According to GGA-PBE, Ba2Pt3O8 (space group R-3m, no. 166) has a cell volume per atom of 16 Å^3/atom.
At the r²SCAN level, RbBiS2 (space group P63/mmc, no. 194) shows a cell volume per atom of 29 Å^3/atom.
At the r²SCAN level, Heusler ScNi2Sn shows a cell volume per atom of 15 Å^3/atom. When it is measured, the volume is 15.10 Å³/atom (diffraction).
At the r²SCAN level, YbBeO2 (space group P21/c) shows a cell volume per atom of 11 Å^3/atom.